According to GFN1-xTB (tight binding), ordered W0.5Mo0.5S1.5Se0.5 (space group Cm, no. 8) (remark: doubtful: it relaxed to a cell whose proportions differ from the given one's by over 8%) has a volume of 17.5 Å3/atom.
At the PBE level, TiW (space group Pm-3m, no. 221) shows a volume of 16.0 Å3/atom.
At the PBEsol level, ZrMoN2 (space group P-3m1, no. 164) shows a volume of 10.8 Å3/atom.
At the SevenNet-0 (machine-learned potential) level, NbW2Mo (space group P2/m, no. 10) ((001) plane strained biaxially by +1%) shows a volume of 16.7 Å3/atom.
At the revTPSS level, Ti2Fe4SnC (space group P4/mmm, no. 123) (at 4 GPa) shows a volume of 11.3 Å3/atom.
At the PBEsol level, bcc indium shows a volume of 25.9 Å3/atom. When In (I4/mmm) is measured, the volume is 26.14 Å³/atom (diffraction).
According to PBE, LiVO2 (space group R3m, no. 160) (remark: doubtful) has a volume of 8.7 Å3/atom.
According to PBE, Mn6FeNi7 (space group P4/mmm) (-1.5% biaxial strain in the (001) plane) has a volume of 12.3 Å3/atom.
At the MACE-MPA-0+D3(BJ) (machine-learned potential) level, ordered Hf0.5Ti0.5S2 (space group I41/amd, no. 141) shows a volume of 21.8 Å3/atom.
At the PBEsol level, Mn3HgTe4 (space group P-43m, no. 215) (at 2 GPa) shows a volume of 29.9 Å3/atom.
At the GFN1-xTB (tight binding) level, GaB5N5P (space group P3m1, no. 156) ((0001) plane strained biaxially by +1.2%) (remark: doubtful: it relaxed to a cell whose proportions differ from the given one's by over 8%) shows a volume of 8.0 Å3/atom.
At the rev-vdW-DF2 level, ordered Mo0.5W0.5S2 (space group P-6m2, no. 187) shows a volume of 17.9 Å3/atom.
At the PET-OMAD-S (machine-learned potential) level, ordered Si0.5Ge0.5 (space group Pmma, no. 51) shows a volume of 21.2 Å3/atom.
According to PBE, Zr2Au2In (space group P4/mbm) has a volume of 20.9 Å3/atom.
At the revPBE level, MgLu2C2 (space group P-3m1, no. 164) shows a volume of 15.7 Å3/atom.
At the PBE+D3(BJ) level, BiAgSeTe (space group R3m, no. 160) shows a volume of 26.2 Å3/atom.
According to GFN1-xTB (tight binding), W2S3Se (space group P-6m2) (remark: doubtful: it relaxed to a cell whose proportions differ from the given one's by over 8%) has a volume of 17.4 Å3/atom.
At the PBE level, Tl2In2IClBr2 (space group P4mm) (-3.6% uniaxial strain along [110]) shows a volume of 34.7 Å3/atom.
According to PBE, HfZr2NbO8 (space group I-4, no. 82) has a volume of 11.4 Å3/atom.
According to r2SCAN, CsCl-type ZrCu ((001) plane strained biaxially by -0.75%) has a volume of 17.2 Å3/atom.
At the PBEsol level, ferroelectric orthorhombic hafnium oxide shows a volume of 11.0 Å3/atom. As measured, HfO2 (P21/c) has a volume of 11.53 Å³/atom (diffraction).
At the AM05 level, CdTe (cadmium telluride) shows a volume of 34.7 Å3/atom. As measured, CdTe (F-43m) has a volume of 34.01 Å³/atom (diffraction).
At the PBE level, Al3PAsSb (space group Imm2) shows a volume of 24.6 Å3/atom.
At the MACE-MPA-0 (machine-learned potential) level, Li2ThN2 (space group P-3, no. 147) (at 9 GPa) (remark: doubtful) shows a volume of 12.2 Å3/atom. In experiments on Li2ThN2 (P-3) at ambient pressure, the volume is 13.11 Å³/atom (diffraction).